Computed values

At the r2SCAN+rVV10 level, In7Bi3 [Cmmm] shows a mean atomic volume of 28 Å3/atom. At the r2SCAN+rVV10 level, MnGeSe3 [R-3] shows a mean atomic volume of 23 Å3/atom. According to r²SCAN, BaNi2In5 [Immm] has a mean atomic volume of 23 Å3/atom. According to r²SCAN, Ti2W2C3 [C2/m] has a mean atomic volume of 11 Å3/atom. According to r²SCAN, ScTiAl2 [P4/mmm] has a mean atomic volume of 18 Å3/atom. According to r²SCAN, Tl4CdV5O15Cl [P4] has a mean atomic volume of 18 Å3/atom. Experimentally, it has a volume of 17.40 Å³/atom (diffraction). According to r²SCAN, Sc2HfGa9 [P4/mmm] has a mean atomic volume of 17 Å3/atom. At the r2SCAN+rVV10 level, FrSeO2Cl [P21/m] shows a mean atomic volume of 26 Å3/atom.